DFT results

With r2SCAN+rVV10, we obtain for Al3PdSc3Ge2 (space group P-62m) a rigidity modulus of 72 GPa and an elastic modulus of 178 GPa.

With r²SCAN, we obtain for AlMn6Ge (space group P4/mmm) an average vacancy-set energy of 1.30 eV.

Calculations on Al2Bi5O12 (space group C2/m) with r²SCAN yield a ΔH_f of -1.67 eV per atom.

Calculations on Ba2CdB2O6 (space group C2/m) with an estimate of Ce³⁺'s light (r2SCAN+U ΔSCF and a learned potential's force constants) yield an estimated ΔE_Stokes(Ce³⁺) of 0.40 eV and an estimated FWHM of each of the two Ce³⁺ emission bands at 300 K of 251 meV.

Calculations on ErAgRb2Cl6 (space group Fm-3m) with r2SCAN+rVV10 yield a theoretical density of 3.78 g/cc and an energy above the lowest-energy combination of other phases of 11 meV atom⁻¹.

Calculations on the (10-13) surface of ZnSrGe (space group P6_3/mmc) with r²SCAN yield a surface energy of 0.93 J/m^2.

Calculations on the (010) surface of La2NiPtO6 (space group P21/c) with r²SCAN yield a surface energy of 1.51 J/m^2.

Calculations on UFeBa2O6 (space group Fm-3m) with r2SCAN+U yield a max. atomic moment of 4.01 μ_B, a saturation magnetization of 0.48 T and an energetic preference for ferromagnetism over the lowest-lying alternative ordering of 20 meV per magnetic atom.

With r²SCAN, we obtain for Cr4AlS8 (space group F-43m) a theoretical density of 3.39 g/cc, an energy above the lowest-energy combination of other phases of 21 meV atom⁻¹, a cohesive energy E_c of 4.20 eV per atom and a total density of states (TDOS) at E_F of 0.70 per eV per atom.

With r²SCAN, we obtain for Ba3NaSbO6 (space group R-3c) an energy of the self-trapped hole level above the valence band maximum of 1.74 eV and a self-trapped hole (STH) binding energy of 0.554 eV.

With r²SCAN, we obtain for Ir3Ni (space group I4/mmm) a cell volume per atom of 13.4 Å³/atom.

Calculations on Y4BeS2 (space group Cmcm) with r²SCAN yield a theoretical density of 4.32 g/cc, an energy above the lowest-energy combination of other phases of 51 meV atom⁻¹, a cohesive energy E_c of 5.03 eV per atom and a total density of states (TDOS) at E_F of 0.58 per eV per atom.

Calculations on PtFe4 (space group I4/m) with r²SCAN yield a theoretical density of 11.01 g/cc, an energy above the lowest-energy combination of other phases of 5 meV atom⁻¹, a cohesive energy E_c of 5.04 eV per atom and a total density of states (TDOS) at E_F of 0.53 per eV per atom.

Calculations on the (010) surface of MoTe16Se7O56 (space group Cm) with r2SCAN+rVV10 (remark: perhaps lowered by a distortion) yield a surface energy of 0.69 J/m^2.

Calculations on Ga2Hf (space group I4_1/amd) with r²SCAN yield a cell volume per atom of 17.2 Å³/atom. In the lab, it shows a volume of 17.36 Å³/atom (diffraction).

Calculations on the (010) surface of CuHf3O (space group Cmcm) with r²SCAN (remark: on (010), with the saddle 3.29 eV below the gas) yield a dissociative adsorption barrier of gas-phase N2 (r2SCAN) of 0.00 eV.

With r²SCAN, we obtain for PrCuSn (space group P63mc) a ΔH_f of -0.64 eV per atom.

With r2SCAN+rVV10, we obtain for MgCu2GeSe4 (space group I-4) a rigidity modulus of 25 GPa and an elastic modulus of 66 GPa.

With r2SCAN+rVV10, we obtain for the (102) surface of NaCaAs (space group P4/nmm) (remark: perhaps lowered by a distortion) a surface energy of 0.41 J/m^2.

Calculations on Zn3Ga2Se6 (space group R3) with r²SCAN yield a cell volume per atom of 23.9 Å³/atom.

Calculations on Al3Hf2Li (space group R-3m) with r²SCAN yield a theoretical E_g of 0.00 eV.

Calculations on Sn3In2Ba3 (space group Cmcm) with r2SCAN+rVV10 yield a K_0 of 32 GPa.

Calculations on the (10-14) surface of Sn3Zn4K3Rb3Se13 (space group R3m) with r2SCAN+rVV10 (remark: perhaps lowered by a distortion) yield a surface energy of 0.31 J/m^2.

Calculations on alpha-TeO2 (space group P4_12_12) with r²SCAN yield a ΔH_f of -1.06 eV per atom. Measurements on it find a formation enthalpy of -77.58 kcal/mol (291 K).